According to RPBE, SrMgCuAs<sub>2</sub> (space group P3m1) (on the lattice of SrMgCuSb2) has a calculated VBM–CBM gap of 0.00 eV.

At the PBEsol level, ZrTiH<sub>2</sub> (space group Pm) (+0.75% biaxial strain in the (001) plane) shows a calculated VBM–CBM gap of 0.00 eV.

At the HSE06@PBE level, K2Zn6O7 (space group P42/mnm) (-2.4% biaxial strain in the (001) plane) shows a calculated VBM–CBM gap of 2.66 eV.

At the PBEsol level, Ca<sub>4</sub>Bi<sub>2</sub>O (space group I4/mmm) (+3% uniaxial strain along [001], other dimensions held) shows a calculated VBM–CBM gap of 0.79 eV.

At the PBE level, γ-TiCu (space group P4/nmm) (-3% uniaxial strain along [001]) shows a calculated VBM–CBM gap of 0.00 eV.

According to PBE+SOC, a sheet of W2Se3Te (+3% uniaxial strain in its plane, at right angles to a shortest lattice vector) has a calculated VBM–CBM gap of 1.07 eV.

According to PBE+D3+U, TmHg (space group Pm-3m) has a calculated VBM–CBM gap of 0.00 eV.

At the PBEsol level, InBN<sub>2</sub> (space group P3m1) shows a calculated VBM–CBM gap of 0.81 eV.

At the PBE level, magnesium chromate(VI) (space group Cmcm) shows a calculated VBM–CBM gap of 2.37 eV.

According to rev-vdW-DF2, TiMo<sub>7</sub> (space group C2/m) (-2% uniaxial strain along [001]) has a calculated VBM–CBM gap of 0.00 eV.

According to PBE0@PBE, 10H-carborundum (space group P3m1) (-1% uniaxial strain along [1-100]) has a calculated VBM–CBM gap of 3.45 eV. Experiment gives unstrained SiC (6H, P63mc) a band gap of 3.03 eV.

According to HSE06@PBE, cubic perovskite PbSnO3 (space group Pm-3m) (at 8 GPa) has a calculated VBM–CBM gap of 3.62 eV. Experiment gives PbSnO3 (Fd-3m) at ambient pressure a band gap of 2.8 eV (powder, UV-vis diffuse reflectance).

According to HSEsol, TaNbSe5 (space group Imma) has a calculated VBM–CBM gap of 0.00 eV.

According to HSE06@PBE, Ga<sub>2</sub>InP<sub>3</sub> (space group P3m1) (-1.5% biaxial strain in the (0001) plane) has a calculated VBM–CBM gap of 1.84 eV.

At the B3LYP level, InGaAlSb3 (space group Imm2) (-1% biaxial strain in the (100) plane) shows a calculated VBM–CBM gap of 1.23 eV.

At the PBEsol level, SnGePb<sub>4</sub> (space group P3m1) shows a calculated VBM–CBM gap of 0.00 eV.

According to PBEsol, HgZnAsI (space group P3m1) has a calculated VBM–CBM gap of 0.00 eV.

According to HSE06, YAl<sub>4</sub>BN<sub>6</sub> (space group P3m1) has a calculated VBM–CBM gap of 3.07 eV.

According to PBEsol, half-Heusler HfCoBi has a calculated VBM–CBM gap of 1.00 eV.

At the r2SCAN+rVV10 level, indium(II) sulfide (space group P-6m2) (on the lattice of InSe) shows a calculated VBM–CBM gap of 0.85 eV. As measured, unstrained InS (β, orthorhombic, Pnnm) has a band gap of 2.07 eV (indirect).

According to PBE, WGeTi (space group C2/m) has a calculated VBM–CBM gap of 0.00 eV.

At the PBEsol level, VMoN2 (space group P63/mmc) (+0.8% biaxial strain in the (0001) plane) shows a calculated VBM–CBM gap of 0.00 eV.

At the PBE+D4 level, CaCuOTe (space group Pmmm) shows a calculated VBM–CBM gap of 0.00 eV.

At the HSE06@PBE level, Cd<sub>3</sub>S<sub>2</sub>Se (space group I-4m2) shows a calculated VBM–CBM gap of 1.77 eV.